Task: estimate the r²SCAN result for BeMg3Se4 in I-42m (cell parameters taken from BeMg3S4).
Answer: theoretical smallest direct gap 3.328 eV

Q: What does HSE give for WPd3 in P63/mmc (on the lattice of WRh3)?
A: The lowest optical-branch frequency at the BZ center (negative for an imaginary mode) is 97.53 cm-1.

Q: What does r²SCAN give for RhNi2AgAl4 in P4/mmm?
A: The density is 6.845 g/cc, the average distance from each atom to its closest neighbor is 2.560 Å, the a is 4.179 Å, the lattice constant c is 6.057 Å and the mean Rh-site bond distance (CN = 8) is 2.539 Å.

Task: estimate the GGA-PBEsol result for BaSrMgSb2 in Cmc2_1.
Answer: lowest optical-branch frequency at the BZ center (negative for an imaginary mode) 54.32 cm-1

Q: What does optB88-vdW give for La2CdSi in Pmmm (remark: doubtful)?
A: The average Fermi velocity is 2.756 10⁵ m/s.

Q: What does rSCAN give for GaAl2Sb3 in Immm?
A: The electronic DOS in a window of about ±0.2 eV centered on the Fermi energy is 0.325 states/eV per atom.

Q: What does r²SCAN give for Ti5Al2 in C2/m (external pressure of 3 GPa)?
A: The maximum distance from Al to its first-shell neighbors is 2.945 Å and the volumetric strain is -2.406 %.

Task: estimate the rVV10 result for NbZnI4 in C2/m (cell parameters taken from NbCdI4).
Answer: lowest optical-branch frequency at the BZ center (negative for an imaginary mode) 44.94 cm-1

Experimentally, MgMoO4 (C2/m) has a volume of 13.23 Å³/atom (293 K, diffraction).
Task: estimate the r2SCAN+rVV10 result for MgMoO4 in I4_1/amd.
Answer: average volume per atom 12.4 Å³/atom

Task: estimate the MACE-MPA-0 (machine-learned potential) result for MgAl2HfO6 in R3 (remark: without LO-TO splitting).
Answer: top zone-centre optical mode 691 cm-1

In experiments on RuO2 (P42/mnm), the band gap is 0 eV (rutile, metallic, no gap).
Task: estimate the PBEsol+DMFT result for rutile RuO2.
Answer: theoretical E_gap 0.00 eV

Task: estimate the OFR2 result for YHfAl in P4/nmm.
Answer: average volume per atom 24.0 Å³/atom

Task: estimate the MS0 result for Ba2HfPtO6 in Fm-3m.
Answer: ΔE_f -2.66 eV per atom

Task: estimate the GGA-PBEsol result for Ba2CdB2O6 in C2/m (ε_[010] = +3%, uniaxial).
Answer: average volume per atom 13.5 Å³/atom

Task: estimate the HSE result for TlInS in Cmcm.
Answer: theoretical E_gap 0.00 eV

Task: estimate the PET-MAD-S 1.6 (machine-learned potential) result for KAlSeTe in I2_12_12_1.
Answer: ΔE_f -1.12 eV per atom